[r2SCAN] ZrRuIr2 (P4/mmm): mean atomic volume = 15.4 Å³ per atom
[HSE06+D3] LaFCl2 (R3m), +1.5% uniaxial strain along [1-100] (remark: doubtful: the cell may not be fully relaxed): directionally averaged hole effective mass (harmonic mean) = 1.250 m_0
[r2SCAN] LiAgGa2Se4 (I-4): directionally averaged hole effective mass (harmonic mean) = 0.481 m_0, Voigt–Reuss–Hill shear modulus = 19.05 GPa, E_VRH = 50.38 GPa, C11 = 65.30 GPa, C12 = 35.97 GPa
[MS-B86bl] ZrPd2NiSi4 (Pm), +2.25% biaxial strain in the (100) plane, other dimensions held: density of states within about 0.2 eV of the Fermi energy = 0.448 states/eV per atom
[MACE-MPA-0 (machine-learned potential)] W2MoRh (R-3m): C11 = 248.9 GPa, C12 = 248.3 GPa, C13 = 184.9 GPa, C33 = 397.6 GPa, C44 = -108.4 GPa
[mTASK] MoSe2 (P-6m2) (remark: doubtful): directionally averaged hole effective mass (harmonic mean) = 1.252 m_0; vs observed: MoSe2 (P63/mmc): hole mass = 0.6 m_e (monolayer, 80 K, micro-ARPES)
[PBEsol] RbKMg2BiSb (Pmm2): total-energy difference E − E(ordered Imm2) = -0.427 meV atom⁻¹
[HSE06] YZrPt6 (P4/mmm): ΔE_f = -1.22 eV atom⁻¹
[SevenNet-0 (machine-learned potential)] Sc3PBi2 (P-3m1): mean atomic volume = 24.2 Å³ per atom
[PBEsol] C15 TiCr2, +2.4% uniaxial strain along [111], other dimensions held (remark: doubtful: the k-mesh, or the interpolation on it, may be too coarse): density of states within about 0.2 eV of the Fermi energy = 0.558 states/eV per atom
[PET-OMat-S (machine-learned potential)] Zr4WMn5 (P4/mmm), on the lattice of Ti4WMn5: Voigt–Reuss–Hill shear modulus = 93.98 GPa, E_VRH = 255.9 GPa, C11 = 508.1 GPa, C12 = 213.3 GPa, C13 = 206.8 GPa, C33 = 503.6 GPa
[rVV10] AlGaSe2 (Cm) (remark: without LO-TO splitting): highest phonon wavenumber at q = 0 (without LO–TO splitting) = 375 1/cm